Task: estimate the HSE06 result for the (010) facet of Mo3Ag [Cmmm] (4.3 Å film) (remark: doubtful: it includes the strain energy of another functional's geometry).
Answer: specific surface energy 2.05 J/m²

Q: What does OFR2 give for a substitutional In impurity at the vanadium site (In_{V}) in 1T-VS2 [P-3m1] (1 in 9)?
A: The density of electronic states g(E) within roughly 0.4 eV on either side of the Fermi level is 0.516 states/eV per atom, the spin polarization P close to the Fermi level is 59.89 %, the net spin magnetisation per cell is 7.02 μB and the maximum site-projected spin moment is 1.241 μB.

Task: estimate the r²SCAN result for a neutral Ge-site vacancy (V_{Ge}) in SnGe2SiO8 [Cmmm] (24-atom cell).
Answer: mean radial shift ⟨Δr⟩ of the defect's first neighbours (negative if inward) 0.112 angstrom and largest displacement of a host atom 0.165 angstrom

Task: estimate the PBEsol+DMFT result for Pt2PdSe6 [P-31m].
Answer: maximum dynamically screened moment of a d shell in the paramagnetic state 0.057 μB, largest unscreened (instantaneous) d-shell local moment 0.944 μB and QP mass enhancement 1.030

Task: estimate the PBEsol result for AgRh3Pt5 [Fmm2].
Answer: ΔHf 0.06 eV atom⁻¹

Task: estimate the PBEsol result for MnRu2As [Fm-3m] (remark: without LO-TO splitting).
Answer: highest-frequency Γ mode without LO–TO splitting 254 cm^-1

Q: What does r²SCAN give for a neutral As-site vacancy (V_{As}) (site 2 of 2) in Y8SiAs4S3 [R-3m] (32-atom cell)?
A: The density of electronic states g(E) within roughly 0.4 eV on either side of the Fermi level is 0.293 states/eV per atom.

Q: What does HISS give for trirutile NiSb2O6?
A: The theoretical energy band gap is 3.69 eV.
Measurements on NiSb2O6 (tetragonal trirutile, P42/mnm) find a band gap of 3.2 eV (powder, nanostructure, UV-vis absorption).